Relaxed structures from a DFT study of ZnO (P63mc) with Mn on 6.25% of the Zn sites (2.6×10²¹ cm⁻³); periodic array of neutral dopants, at the undoped r2SCAN lattice

They can include metastable forms, forms that only their symmetry keeps from distorting, and reference structures, such as a clean host or a free molecule. Many lattices were held, and may come from another functional.

A doped cell (MnZn15O16, net moment 5 μB), relaxed in r2SCAN on the undoped crystal's lattice:
{"group": "P3m1", "cell": {"a": 6.471, "c": 10.423}, "sites": [["Mn", "1c", "2/3", "1/3", 0.0007], ["O", "1b", "1/3", "2/3", 0.4383], ["O", "1b", "1/3", "2/3", 0.9402], ["O", "1c", "2/3", "1/3", 0.1964], ["O", "1c", "2/3", "1/3", 0.6899], ["O", "3d", 0.1663, 0.3327, 0.1897], ["O", "3d", 0.1673, 0.3347, 0.6889], ["O", "3d", 0.3257, 0.1628, 0.9371], ["O", "3d", 0.3327, 0.1664, 0.4411], ["Zn", "1b", "1/3", "2/3", 0.2488], ["Zn", "1b", "1/3", "2/3", 0.7501], ["Zn", "1c", "2/3", "1/3", 0.4999], ["Zn", "3d", 0.1665, 0.333, 0.9996], ["Zn", "3d", 0.1673, 0.3345, 0.4997], ["Zn", "3d", 0.3315, 0.1658, 0.2519], ["Zn", "3d", 0.3318, 0.1659, 0.7481]]}
